At the MS-PBEl level, tetracobalt nitride (Pm$\bar{3}$m) (uniaxial strain ∥ [001]: +1%) shows a magnetic moment of 1.28 Bohr magnetons per atom. At the HSE06+D3 level, β-oxygen (R$\bar{3}$m) (biaxial ε$_{∥}$ = -1%, (0001) plane) (remark: doubtful: two programs disagree under rVV10) shows an atomic volume of 18.8 Å3/atom. At the MS-PBEl level, NbPt$_{5}$Zn$_{2}$ (I4/mmm) (remark: doubtful: it includes the strain energy of another functional's geometry) shows a formation energy per atom of -0.64 eV per atom. According to PBEsol, ZrWS$_{4}$ (P2/m) has a DOS within ~0.2 eV of E$_{F}$ of 0.548 states/eV per atom. According to TM, CrHf$_{2}$NbN$_{4}$ (I$\bar{4}$m2) has a magnetic moment of 0.38 Bohr magnetons per atom. According to r²SCAN+D3(BJ), HgTcF$_{6}$ (C2/m) (remark: doubtful: the average over energy may be far from the value at the Fermi level itself, and can even change the other way) has a DOS within ~0.2 eV of E$_{F}$ of 1.426 states/eV per atom. At the r²SCAN+D4 level, C$_{6}$H$_{2}$B$_{2}$Cl$_{2}$Se$_{4}$ (P$\bar{1}$) (pressure: 2 GPa) shows an atomic volume of 16.6 Å3/atom. At the GW (G0W0@r²SCAN) level, Ag2Mo2O7 (P-1) (+2% biaxial strain in the (100) plane) shows a calculated energy gap of 3.72 eV. In the lab, unstrained Ag2Mo2O7 (P-1) shows a band gap of 2.63 eV (diffuse reflectance). According to PBEsol, HgIrF$_{6}$ (R$\bar{3}$) has a transverse sound velocity v$_{t}$ of the polycrystalline aggregate of 1.058 km s⁻¹ and a Debye temperature from elastic constants of 145.8 K. According to SevenNet-0 (machine-learned potential), HfCuGa (Pnma) has a G$_{H}$ of 30.86 GPa, an aggregate Young's modulus Y (VRH) of 85.89 GPa, a Poisson's ratio ν$_{H}$ in the Hill approximation of 0.392, a longitudinal acoustic velocity (polycrystalline average) of 4.033 km s⁻¹, a transverse sound velocity v$_{t}$ of the polycrystalline aggregate of 1.702 km s⁻¹ and a Debye temperature from elastic constants of 226.4 K. At the r²SCAN+D3(BJ) level, β-acetonitrile (ethanenitrile) (pressure: 6 GPa) shows an atomic volume of 7.5 Å3/atom. In the lab, C2H3N (Cmc21) at ambient pressure shows a volume of 10.74 Å³/atom (206 K, diffraction). At the r2SCAN level, MoWSb$_{3}$ (Cm) (pressure: 1 GPa) shows a distance from W to its farthest first-shell neighbor of 2.926 Å and a (V − V$_{0}$)/V$_{0}$ of -0.865 %. At the SCAN+rVV10 level, RhPdAs (P4/nmm) shows a DOS within ~0.2 eV of E$_{F}$ of 0.143 states/eV per atom. At the optPBE-vdW level, HfZrSe10 (Amm2) (-3.6% biaxial strain in the (001) plane, other dimensions held) shows an E$_{strain}$ of 28.04 meV atom⁻¹ and a mean in-plane stress (negative in compression) of -4.848 GPa. According to r2SCAN, Rb2Au6SnPb (R3m) has a D$_{calc}$ of 9.574 g/cm3, an average nearest-neighbour interatomic distance of 2.872 Å, a lattice parameter a of 7.218 Å, a unit-cell parameter c of 19.36 Å and a Pb-site bond length averaged over the 6 nearest neighbours of 2.824 Å. At the r²SCAN+rVV10 level, Ta3WSeTe7 (R3m) shows a D$_{calc}$ of 8.925 g/cm3, an average nearest-neighbour interatomic distance of 2.751 Å, a lattice parameter a of 3.625 Å, a unit-cell parameter c of 83.31 Å and a Ta-site bond length averaged over the 6 nearest neighbours of 2.785 Å. According to r²SCANh, C$_{4}$H$_{20}$Cl$_{6}$Ir$_{2}$O$_{6}$ (P$\bar{1}$) (biaxial ε$_{∥}$ = -1.6%, (001) plane) has a calculated energy gap of 3.39 eV. At the r2SCAN level, Mg$_{8}$Pt$_{4}$Pd$_{2}$ZnAu (P2/m) shows an Au-site bond length averaged over the 14 nearest neighbours of 2.939 Å. According to MS2, aluminium orthovanadate (I4$_{1}$/amd) has a hole effective mass m$_{h}$* harmonically averaged over directions of 1.406 m_e. According to r2SCAN, ZrMnPd$_{6}$ (P4/mmm) has a DOS within ~0.2 eV of E$_{F}$ of 0.614 states/eV per atom, a spin polarization near the Fermi level of -3.07 %, a maximum local spin moment of 4.336 μB and an element-resolved orbital moment for the most magnetic element of 0.006 μB. According to MACE-MPA-0 (machine-learned potential), La3In2Ga (P-3m1) (+1.6% biaxial strain in the (11-20) plane, other dimensions held) has an E$_{strain}$ of 4.989 meV atom⁻¹ and a mean in-plane stress (negative in compression) of 1.610 GPa. At the PBEsol level, ZrTiO4 (I41md) (at 9 GPa) shows a hole effective mass m$_{h}$* harmonically averaged over directions of 1.921 m_e. According to r2SCAN, ZrPd (P4/nmm) has a stiffness matrix element C13 of 99.72 GPa, a stiffness matrix element C33 of 198.0 GPa, a stiffness matrix element C44 of 59.93 GPa, a Poisson's ratio ν$_{H}$ in the Hill approximation of 0.333, a longitudinal acoustic velocity (polycrystalline average) of 4.717 km s⁻¹ and a transverse sound velocity v$_{t}$ of the polycrystalline aggregate of 2.361 km s⁻¹. At the r2SCAN level, CrMoRu$_{6}$ (P$\bar{6}$m2) shows a DOS within ~0.2 eV of E$_{F}$ of 1.037 states/eV per atom.